{"compound": "4H-ZnSe", "space_group": "P63mc", "measured": "ZnSe (F-43m): volume = 22.55 Å³/atom (diffraction)", "method": "DFT (PBEsol)", "volume per atom [A^3/atom]": 22.5}
{"compound": "CoNi₂Cu", "space_group": "P2/m", "system": "uniaxial strain ∥ [010]: -1.6%", "method": "MACE-MPA-0 (machine-learned potential)", "volume per atom [A^3/atom]": 11.1}
{"compound": "Sn₃SiC₄", "space_group": "P4̄3m", "system": "biaxially strained by +0.75% in the (001) plane", "method": "PET-OMAD-S (machine-learned potential)", "volume per atom [A^3/atom]": 14.4}
{"compound": "Zr₃Ga₂", "space_group": "P4/mbm", "measured": "volume = 19.94 Å³/atom (diffraction)", "method": "PET-OMat-S (machine-learned potential)", "volume per atom [A^3/atom]": 20.1}
{"compound": "14H-SiC", "space_group": "P3m1", "system": "-3% biaxial strain in the (10-10) plane", "measured": "unstrained SiC (P3m1): volume = 10.35 Å³/atom (diffraction)", "method": "MACE-MPA-0 (machine-learned potential)", "volume per atom [A^3/atom]": 10.1}
{"compound": "MoBC", "space_group": "P6̄m2", "method": "DFT (LDA)", "volume per atom [A^3/atom]": 8.2}
{"compound": "WMoS₃Te", "space_group": "P3m1", "system": "biaxially strained by +3% in the (0001) plane", "method": "PBE+D3(BJ)", "volume per atom [A^3/atom]": 19.8}
{"compound": "W₃ReS₂Se₆", "space_group": "Pm", "system": "biaxially strained by +1% in the (001) plane", "method": "GFN1-xTB (tight binding)", "volume per atom [A^3/atom]": 18.5}
{"compound": "In₂AlP₂As", "space_group": "P3m1", "system": "biaxially strained by -1.5% in the (0001) plane", "method": "DFT (PBE)", "volume per atom [A^3/atom]": 24.9}
{"compound": "SbTaCl₈", "space_group": "Cmmm", "method": "optB88-vdW", "volume per atom [A^3/atom]": 27.3}
{"compound": "MnP-type nickel monosilicide", "space_group": "Pnma", "measured": "volume = 12.15 Å³/atom (diffraction)", "method": "GFN1-xTB (tight binding)", "remark": "doubtful: it relaxed to a cell whose proportions differ from the given one's by over 8%", "volume per atom [A^3/atom]": 13.9}
{"compound": "barium orthogermanate", "space_group": "I4/mmm", "method": "DFT (PBE)", "volume per atom [A^3/atom]": 15.5}
{"compound": "Hf2TiVO8", "space_group": "Cm", "system": "-1.5% uniaxial strain along [001]", "method": "DFT (r2SCAN)", "volume per atom [A^3/atom]": 13.0}
{"compound": "Ti2HfCN2", "space_group": "I4/mmm", "method": "DFT (PBE)", "volume per atom [A^3/atom]": 10.7}
{"compound": "gallium phosphide", "space_group": "R3̄m", "measured": "GaP (F-43m): volume = 20.24 Å³/atom (diffraction)", "method": "DFT (r2SCAN)", "volume per atom [A^3/atom]": 20.6}
{"compound": "MgMnSeTe", "space_group": "Pm", "system": "uniaxial strain ∥ [001]: +1%", "method": "DFT (PBEsol)", "volume per atom [A^3/atom]": 22.1}
{"compound": "Cu3Au-type PtCu₃", "method": "DFT (PBEsol)", "volume per atom [A^3/atom]": 12.3}
{"compound": "Ti₄CN₃", "space_group": "Pm3̄m", "method": "TPSS", "volume per atom [A^3/atom]": 9.7}
{"compound": "SnSi₄C₅", "space_group": "P3m1", "system": "biaxially strained by +1% in the (112̄0) plane", "method": "DFT (PBE)", "volume per atom [A^3/atom]": 11.8}
{"compound": "CuPb₄P₃", "space_group": "P6̄m2", "system": "1 GPa", "method": "DFT (PBEsol)", "volume per atom [A^3/atom]": 24.7}
{"compound": "B4N3Sb", "space_group": "P-6m2", "method": "DFT (LDA)", "volume per atom [A^3/atom]": 12.2}
{"compound": "Nb2Re2Se7Te", "space_group": "Pm", "method": "PBE+D3(BJ)", "volume per atom [A^3/atom]": 20.7}
{"compound": "zinc-blende gallium antimonide", "method": "PBE+D3(BJ)", "volume per atom [A^3/atom]": 28.7}
{"compound": "Zr₄Al₃C₆", "space_group": "P6₃/mmc", "system": "5 GPa", "method": "DFT (r2SCAN)", "volume per atom [A^3/atom]": 12.1}
{"compound": "HfNb2TiSi4", "space_group": "Pmmm", "system": "at 10 GPa", "method": "PET-MAD-S 1.6 (machine-learned potential)", "volume per atom [A^3/atom]": 14.8}
{"compound": "HfWO₅", "space_group": "I4mm", "method": "DFT (PBEsol)", "volume per atom [A^3/atom]": 19.2}
{"compound": "Ti₄CdSnC₂", "space_group": "P6̄m2", "method": "PET-OMAD-S (machine-learned potential)", "volume per atom [A^3/atom]": 14.5}
{"compound": "B2 WMo", "system": "biaxially strained by +0.75% in the (001) plane", "method": "DFT (r2SCAN)", "volume per atom [A^3/atom]": 15.9}
{"compound": "HfWO₄", "space_group": "Pmn2₁", "system": "2 GPa", "method": "PET-MAD-S 1.6 (machine-learned potential)", "volume per atom [A^3/atom]": 11.8}
{"compound": "NbTiV₂Si₄", "space_group": "Pmmm", "system": "biaxially strained by -2% in the (010) plane", "method": "DFT (PBEsol)", "volume per atom [A^3/atom]": 13.4}
{"compound": "CrB-type yttrium monosilicide", "space_group": "Cmcm", "method": "DFT (PBE)", "volume per atom [A^3/atom]": 21.7}
{"compound": "GeZr3O8", "space_group": "R-3m", "measured": "GeZr3O8 (I-42m): volume = 10.91 Å³/atom (diffraction)", "method": "SevenNet-0 (machine-learned potential)", "volume per atom [A^3/atom]": 10.9}